First-principles data

| Formula | Symmetry | Case | Theory | Valence band maximum below the vacuum level [eV] | experiment |
|---|---|---|---|---|---|
| ordered Mg0.8Zn0.2O | No. 12 | (31-2) face, Mg4ZnO5 termination above Mg4ZnO5, from the bulk band edges | HSE06 | 6.0 | - |
| ottemannite Sn2S3 | - | (001) face, S termination above Sn, from the bulk band edges | r²SCAN+rVV10 | 5.4 | Sn2S3 (Pnma): ionisation energy 4.66 eV (single crystal, XPS valence band edge and secondary electron cutoff) |
| Y15LaO24 | No. 5 | (011) face, 3 O termination above 6 O, from the bulk band edges | r²SCAN | 6.0 | - |
| InAgS2 | No. 33 | (100) face, InAgS2 termination above InAgS2 and InAgS2, from the bulk band edges | r²SCAN | 6.2 | - |
| SnCdSbP | No. 9 | (110) face, half a layer of Sb termination above Cd, Sb and Sn, from the bulk band edges | HSE06 | 4.4 | - |
| C28H28CdCl2N8 | P-1 | (100) surface, ending in half a plane of H over CH, CH (out of C2H3Cl), C (out of 3 C), H, C, CH, 2 C (out of 3 C), CH2Cl (out of C2H3Cl), H, H, H, C2N2, half a plane of H and H, from the bulk band edges | HSE06 | 6.0 | - |
| Be2LiNa2F7 | No. 113 | (110) face, half a layer of Li termination above 2 F, from the bulk band edges | HSE06 | 9.9 | - |
| GaPO4 | C2221 | (001) surface, ending in half a plane of Ga over O, from the bulk band edges | r²SCAN | 8.8 | - |
| TcSbO2F8 | P21/c | (10-1) surface, ending in 2 F over F, from the bulk band edges | r²SCAN+rVV10 | 10.5 | - |
| FeMnF5 | No. 15 | (10-2) face, F termination above MnFeF3, from the bulk band edges | r²SCAN+U | 6.5 | - |
| Sr5V3O13 | P63/m | (10-11) surface, ending in half a plane of O over half a plane of Sr, O, half a plane of O and SrVO, from the bulk band edges | HSE06 | 7.0 | - |
| Si2BAs | I-42d | (101) surface, ending in half a plane of Si over As, from the bulk band edges | HSE06 | 5.2 | - |